Calculated properties

- rutile SnO$_2$ (space group P4$_2$/mnm): DFT (PBE) (remark: doubtful) density 6.598 g cm⁻³ [observed: density = 6950 kg/m³ (tetragonal, 293 K)]
- monoclinic K$_2$SnBr$_6$: DFT (PBE) density 3.431 g cm⁻³, average nearest-neighbour interatomic distance 2.822 angstrom, lattice constant a 7.647 angstrom, lattice constant b 8.001 angstrom, c-axis lattice parameter 13.09 angstrom, lattice angle β of the conventional cell 125.2 ° [observed: a = 7.435, b = 7.437 Å (single crystal, single-crystal X-ray diffraction, on the paper's own axes); K2SnBr6 (phase not stated): density = 3.783 g/cm³]